First-principles data

| crystal | symmetry | case | method | remark | ΔHf [eV/atom] | lab value |
|---|---|---|---|---|---|---|
| Cr2AlAs | P21 | - | DFT (PBEsol) | - | -0.08 | - |
| tetragonal Mn-Ni compound MnNi4 | I4/mmm | - | DFT (PBEsol) | doubtful | 0.02 | - |
| ZrTiGeSi3 | C2 | - | DFT (PBE) | doubtful: it includes the strain energy of another functional's geometry | -0.49 | - |
| orthorhombic ordered WGe0.5Si1.5 | Cmmm | - | r²SCAN+SOC | doubtful: it includes the strain energy of another functional's geometry | -0.16 | - |
| orthorhombic Ti-W-Al-Sn compound TiWAl3Sn | Fdd2 | - | PET-OMAD-S (machine-learned potential) | - | 0.06 | - |
| Pt2SSe3 | P2/m | - | PET-OMat-S (machine-learned potential) | doubtful: it includes the strain energy of another functional's geometry | -0.38 | - |
| monoclinic tin platinum selenide SnPtSe4 | P21/m | - | rev-vdW-DF2 | - | -0.37 | - |
| Al6Co2Ni | P-31m | - | DFT (PBEsol) | - | -0.24 | - |
| trigonal ordered Sn0.25Si0.25Ge0.5 | P3m1 | - | DFT (r2SCAN) | doubtful: it includes the strain energy of another functional's geometry | 0.10 | - |
| orthorhombic PtSi | - | - | DFT (PBE) | - | -0.64 | formation enthalpy = -120 kJ/mol, or -0.62 eV/atom (298.15 K) |
| CdFeO2 | R-3m | - | DFT (PBE) | - | -0.87 | - |
| tetragonal BaSrNbTiO6 | P4/nmm | - | MACE-MPA-0 (machine-learned potential) | - | -3.09 | - |
| orthorhombic ordered Hf0.5Ti0.5Mo0.5W0.5O4 | Pmmm | - | DFT (PBEsol) | doubtful: it includes the strain energy of another functional's geometry | -2.67 | - |
| tetragonal tantalum phosphide TaP | I41md | - | PET-OMAD-S (machine-learned potential) | - | -1.03 | - |
| orthorhombic HfSiO4 | Cmmm | - | DFT (PBEsol) | doubtful: it includes the strain energy of another functional's geometry | -3.06 | HfSiO4 (I41/amd): formation enthalpy = -2050 kJ/mol, or -3.542 eV/atom (powder, 298 K, drop solution calorimetry) |
| TaMoTe2Se2 | - | 2D form | DFT (PBEsol) | - | -0.51 | - |
| monoclinic ordered Sr0.6Ca0.4O | C2/m | - | DFT (LDA) | - | -3.19 | - |
| tetragonal tantalum niobium carbide TaNb2C3 | I4/mmm | - | DFT (PBEsol) | doubtful: it includes the strain energy of another functional's geometry | -0.66 | - |
| hexagonal molybdenum nitride Mo2N | P63/mmc | - | PET-OMat-S (machine-learned potential) | - | -0.34 | Mo2N (phase not stated): formation enthalpy = -19.5 kcal/mol (298.15 K, combustion calorimetry) |
| orthorhombic ordered W0.5Mo0.5 | Cmmm | - | DFT (PBE) | doubtful: it includes the strain energy of another functional's geometry | 0.01 | - |
| monoclinic BiSb3S2Te4 | Cm | - | SevenNet-l3i5+D3(BJ) (machine-learned potential) | - | -0.26 | - |
| NbW3Te6S2 | - | 2D form | r²SCAN+rVV10 | doubtful: it includes the strain energy of another functional's geometry | -0.29 | - |
| orthorhombic hafnium tungsten oxide HfWO4 | Cmmm | - | DFT (PBEsol) | - | -2.60 | - |
| InBNP | R3m | - | PET-OMat-S (machine-learned potential) | - | -0.19 | - |
| monoclinic ordered Ga0.6Al0.4P0.2Sb0.2As0.6 | Cm | - | DFT (PBE) | - | -0.34 | - |
| Al3InGa4O12 | P-3m1 | - | DFT (PBEsol) | doubtful: it includes the strain energy of another functional's geometry | -2.14 | - |
| orthorhombic ruthenium silicide Ru2Si | Pnma | - | DFT (PBEsol) | - | -0.43 | - |
| orthorhombic ordered Hf1.5Zr1.5AlN | Amm2 | - | PET-OMAD-S (machine-learned potential) | - | -1.06 | - |
| TiPt3Si3Ge | Pm | - | DFT (PBEsol) | - | -0.62 | - |
| B2 AuMg | Pm-3m | - | DFT (PBEsol) | - | -0.60 | - |
| Cs3RbPt2Cl12 | P-4m2 | - | DFT (r2SCAN) | - | -1.52 | - |
| orthorhombic Ti-Cu-Al-Ni compound Ti2Cu12AlNi | Fmm2 | - | DFT (LDA) | doubtful: it includes the strain energy of another functional's geometry | -0.06 | - |